First-principles data

Crystal & Symmetry & System & Theory & Remark & Result & observed \\
\hline
Ni3In & I4/mmm, no. 139 & - & PET-OMat-S (machine-learned potential) & - & elastic constant C44 80.39 GPa; ν_H 0.349; polycrystalline longitudinal sound velocity 4.928 km/s; v_t (polycrystal) 2.376 km/s; elastic Debye temperature θ_D 338.4 K & Ni3In (P63/mmc): Debye temperature = 297 K (single crystal, calorimetric, low-temperature specific heat) \\
Ca2Si & Fm-3m & - & GGA-PBEsol & without LO-TO splitting & maximum zone-center phonon frequency (no LO-TO splitting) 222 cm⁻¹ & - \\
CoNi3Mn2 & P2/m & on the lattice of CoNi3Al2 & r²SCAN & - & min. optical phonon freq. at Γ (imag. as negative) 117.9 cm⁻¹ & - \\
CaPbHf2O6 & Imm2 & - & DFT-LDA & - & reciprocal of the direction-averaged inverse hole effective mass 1.616 mₑ & - \\
MgCd7SSe7 & P3m1, no. 156 & -1.5% biaxial strain in the (0001) plane, other dimensions held & r²SCAN & - & E(ε) − E(0) 4.748 meV atom⁻¹; mean in-plane stress (negative in compression) -1.867 GPa & - \\
CsScTe2 & P6_3/mmc, no. 194 & - & HSE & - & electron band mass 0.52 mₑ & - \\
Ba2GeSe4 & Ama2, no. 40 & - & HISS & - & theoretical band gap 3.13 eV & - \\
RhCu2Al4 & Cmmm, no. 65 & - & vdW-DF3-opt1 & - & theoretical band gap 0.00 eV & - \\